Simulation summary

We ran PET-MAD-S 1.6 (machine-learned potential) on P₅Ta₃ [Cmcm] and found that its volume is 18.8 Å³ per atom.
We ran DFT (PBEsol) on Co₅Mn [P6̄2m] (remark: doubtful) and found that its formation energy is 0.02 eV per atom.
We ran HSE06 hybrid DFT on BaAgSn [P-6m2] and found that its volume is 31.1 Å³ per atom.
We ran DFT (PBEsol) on Cu5Si [R32] and found that its resistivity from phonons at 300 K (in the basal plane) is 7.656 μΩ cm, its resistivity from phonons at 300 K (along c) is 7.219 μΩ cm, its electron-phonon coupling constant λ is 0.291 and its electrons' mean free path at 300 K is 14.48 nm.
We ran AM05 on MgZnHg2O4 [P-1] and found that its longitudinal speed of sound in a polycrystal is 3.928 km/s, its transverse speed of sound in a polycrystal is 1.859 km/s and its elastic Debye temperature is 265.4 K.
We ran HISS on Cd₆SSe₂Te₃ [Pm] and found that its computed band gap is 1.64 eV.
When RhPb2 [I4/mcm] (on the lattice of RhSn2) is calculated with PET-OMAD-S (machine-learned potential) (remark: without LO-TO splitting), the highest zone-center phonon is 220 cm⁻¹.
We ran HISS on FeHgPt₂ [P4/mmm] (on the lattice of FePt2Zn) and found that its density of states within about 0.2 eV of the Fermi level is 0.247 states/eV per atom, its spin polarisation near the Fermi level is -40.81 % and its largest spin moment on one atom is 3.659 μB.
We ran r2SCAN+D3(BJ) on Au₂Li₂S₄Ti [I4̄2m] and found that its electron effective mass is 0.49 electron masses.
We ran r2SCAN meta-GGA on HfTi₂Zn [P4/mmm] and found that its formation energy is -0.09 eV per atom.
When Cd₃HgS₂Se₂ [R3m] (+1% biaxial strain in the (10-10) plane) is calculated with PET-MAD-S 1.6 (machine-learned potential), the lowest optical phonon at the zone centre (negative if imaginary) is 22.20 cm⁻¹.
We ran DFT-LDA on rock-salt CdS [Fm3̄m] (-1% biaxial strain in the (110) plane) and found that its volume is 19.3 Å³ per atom. As measured, unstrained CdS (F-43m) has a volume of 24.81 Å³/atom (diffraction).
When HfNb₃ [Fm3̄m] is calculated with DFT (PBEsol), the volume is 18.3 Å³ per atom.
We ran r2SCAN meta-GGA on As₃Ga₅In₂P₄ [Cm] and found that its lowest optical phonon at the zone centre (negative if imaginary) is 54.93 cm⁻¹.
We ran SevenNet-0 (machine-learned potential) on ZrV3Ru4 [Im-3m] and found that its transverse speed of sound in a polycrystal is 2.008 km/s and its elastic Debye temperature is 276.3 K.
We ran r2SCAN+SOC on CaCd₂Pt₄Y₃ [C2] and found that its computed band gap is 0.00 eV.
When CdSnTe₄Zn₂ [C2/m] (+3% biaxial strain in the (010) plane, other dimensions held) is calculated with r2SCAN meta-GGA (remark: doubtful: two programs disagree under PBEsol), the energy relative to the unstrained cell is 17.08 meV/atom.
When AlB4N5 [I-4m2] (-2.25% biaxial strain in the (001) plane, other dimensions held) is calculated with M06-2X, the computed smallest direct gap is 8.309 eV.
We ran DFT (PBEsol) on CuIrSc₂ [Fm3̄m] (+1.6% biaxial strain in the (110) plane) (remark: without LO-TO splitting) and found that its highest zone-center phonon is 269 cm⁻¹.
When Cd₅S₃Se₂ [I4̄m2] (+1% uniaxial strain along [001]) is calculated with HSE06 hybrid DFT, the mean transverse strain is -0.409 %.
When Au₂In₂PdSb [R3m] is calculated with PET-OMat-S (machine-learned potential), the volume is 23.6 Å³ per atom.
We ran rVV10 on HfZr2S2Se2Te2 [Cm] and found that its bulk modulus is 30 GPa.
When Se₅Te₃Zr₄ [Cm] is calculated with r2SCAN+rVV10 (remark: doubtful: it includes the strain energy of another functional's geometry), the energy of mixing from ZrTe2 and ZrSe2 in the P-3m1 structure is 11.12 meV/atom.
When H₆NaRuY [F4̄3m] (-2.4% biaxial strain in the (111) plane) is calculated with vdW-DF-cx, the energy relative to the unstrained cell is 5.348 meV/atom and the mean in-plane stress, positive in tension is -4.009 GPa.
We ran r2SCAN meta-GGA on Ta3MoGeP3 [Amm2] and found that its density of states within about 0.2 eV of the Fermi level is 0.234 states/eV per atom.
When Mg₃S₂Te₄Zn₃ [Cm] is calculated with vdW-DF2 (remark: doubtful), the hole mass (harmonic mean over directions) is 0.547 m_e.
When MgLaZn2Ge2 [P-3m1] is calculated with DFT (PBEsol), the phonon-limited resistivity at 300 K is 26.5 μΩ cm.
We ran DFT (PBEsol) on B₂Na₂O₆Zr [R3̄m] and found that its lowest optical phonon at the zone centre (negative if imaginary) is -140.7 cm⁻¹, its mean electronic relative permittivity is 3.244, its long-wavelength refractive index (mean over directions) is 1.801 and its birefringence (extraordinary less ordinary index) is -0.171.
We ran HSEsol on B₂NP [P3m1] (+2% biaxial strain in the (10-10) plane) and found that its volume is 8.9 Å³ per atom.
When NiSi [P4/nmm] is calculated with DFT-LDA, the formation energy is -0.55 eV per atom. In the lab, NiSi (Pnma) shows a formation enthalpy of -20.5 kcal/mol (298 K).
When CuMgPd₂ [Fm3̄m] is calculated with HSE06 hybrid DFT, the density of states within about 0.2 eV of the Fermi level is 0.129 states/eV per atom.
We ran DFT (PBEsol) on Fe₂MnPt [R3̄m] (remark: not the ground state; without LO-TO splitting) and found that its highest zone-center phonon is 298 cm⁻¹.